Computed values

According to DFT (LDA), GaAl2N3 (Immm) (at 4 GPa) has a volume of 8.4 Å³/atom.

According to BEEF-vdW, Zr6ScGa2P3 (C2/m, monoclinic) has a volume of 20.5 Å³/atom.

According to PET-OMat-S (machine-learned potential), GaO (Immm, orthorhombic) (biaxially strained by +1.5% in the (001) plane) has a volume of 14.4 Å³/atom.

According to DFT-HSE06, SrHfPd2 (P4/mmm, tetragonal) has a volume of 22.0 Å³/atom.

At the r2SCAN+D3(BJ) level, TiPtS3Se (P3m1) shows a volume of 19.9 Å³/atom.

According to PET-MAD-S 1.6+D3(BJ) (machine-learned potential), AgAlSiS4 (I-4, tetragonal) has a volume of 21.0 Å³/atom.

According to rSCAN, TlPbTeBr (R3m, rhombohedral) has a volume of 36.5 Å³/atom.

According to DFT-PBEsol, In2SbAs (I-42d) has a volume of 31.3 Å³/atom.

According to DFT-r2SCAN, Mg3Hg2Te5 (R3m, rhombohedral) has a volume of 34.5 Å³/atom.

According to WC, SrBiS2Cl (C2/m) has a volume of 28.5 Å³/atom.

At the rVV10 level, Ga2TeSe (P-6m2, hexagonal) (+1.2% uniaxial deformation along [11-20]) shows a volume of 28.7 Å³/atom.

At the DFT-PBEsol level, Zn4S2SeTe (P3m1, trigonal) shows a volume of 22.1 Å³/atom.

According to SCAN, Ca2MgNAs (P4/mmm, tetragonal) has a volume of 19.2 Å³/atom.

At the DFT-PBEsol level, BaSrHf2O6 (R3) shows a volume of 15.1 Å³/atom.

According to PBEsol+U, α-ThSi2-type LaSi2 (I41/amd, tetragonal) has a volume of 21.0 Å³/atom.

According to DFT-r2SCAN, GeSi3 (P-4m2, tetragonal) (biaxially strained by +0.75% in the (001) plane) has a volume of 20.9 Å³/atom.

At the HISS+SOC level, GaAl3N2P2 (P3m1, trigonal) shows a volume of 15.1 Å³/atom.

According to DFT-PBEsol, NbNi3 (P63/mmc, hexagonal) has a volume of 11.9 Å³/atom. Experimentally, NbNi3 (Pmmn) has a volume of 12.32 Å³/atom (diffraction).

At the DFT-HSE06 level, CdZn2S2Se (C222) (+0.5% biaxial strain in the (001) plane) shows a volume of 20.5 Å³/atom.

According to DFT-r2SCAN, stannite Cu2HgSiTe4 (biaxially strained by +3% in the (110) plane) has a volume of 29.1 Å³/atom.

According to DFT-PBEsol, TlHF2 (R-3m, rhombohedral) (+1% uniaxial deformation along [0001]) has a volume of 19.3 Å³/atom.

According to HISS, CaSc2B2O7 (R32, rhombohedral) (under an applied pressure of 2 GPa) has a volume of 15.0 Å³/atom.

At the r2SCAN+SOC level, V3AuCu (I4mm, tetragonal) shows a volume of 13.6 Å³/atom.

At the DFT-HSE06 level, SrIn4AgPd2 (Immm, orthorhombic) shows a volume of 22.5 Å³/atom.

At the DFT-r2SCAN level, KSe8 (I-4m2, tetragonal) shows a volume of 35.3 Å³/atom.

At the DFT-r2SCAN level, InGaZnO4 (R3m, rhombohedral) shows a volume of 11.6 Å³/atom.

At the BEEF-vdW level, Ta4Cr3 (P6/mmm) (+2.4% uniaxial strain along [0001]) shows a volume of 15.8 Å³/atom.

According to PET-OMat-S+D3(BJ) (machine-learned potential), NaLi2Ag3C6 (R32, rhombohedral) has a volume of 17.4 Å³/atom.

According to DFT (LDA), ZrNi4Sn (F-43m, cubic) has a volume of 12.9 Å³/atom.

According to DFT-r2SCAN, BaSrCo2Ga2Sn4 (Amm2, orthorhombic) has a volume of 23.2 Å³/atom.

According to DFT-r2SCAN, Al3BN2P2 (P-4m2, tetragonal) (under an applied pressure of 8 GPa) has a volume of 12.3 Å³/atom.

According to MACE-MPA-0 (machine-learned potential), ZrNb5 (Cmmm, orthorhombic) (under an applied pressure of 7.5 GPa) has a volume of 18.2 Å³/atom.